BeZnSe₂ in I4̄2d, (110) surface plane, 9.7 Å thick film by GGA-PBE -> calculated lowest direct bandgap 2.569 eV
α-HgI₂ in P4₂/nmc, sheet, 1-layer by HSE06@PBE -> calculated lowest direct bandgap 2.862 eV; vs experiment: bulk HgI2 (red tetragonal, P42/nmc): band gap = 2.1 eV (300 K)
WO2 in P63/mmc, sheet, 1 layer by PBE0@PBE -> calculated lowest direct bandgap 3.314 eV
InAl₂As₃ in Imm2, (010) surface plane, 18.7 Å thick film by SCAN -> calculated lowest direct bandgap 1.443 eV
wurtzite ZnTe in P6₃mc, (112̄0) surface plane, 6.4 Å thick film by PBE+D3(BJ) -> calculated lowest direct bandgap 2.374 eV; vs experiment: ZnTe (P63mc): optical gap = 3.13 eV (nanostructure, 1.5 nm, (11-20) face, UV-Vis absorption)
SnSiO4 in Cmmm, (010) surface, 16.3 Å film by HSE06@PBE -> calculated lowest direct bandgap 3.158 eV
ScGaN₂ in P3m1, (112̄0) surface plane, 6.7 Å thick film by HSE03 -> calculated lowest direct bandgap 2.812 eV
InGaAlAs₃ in Imm2, (100) surface plane, 10.3 Å thick film by HSE06@PBE -> calculated lowest direct bandgap 1.631 eV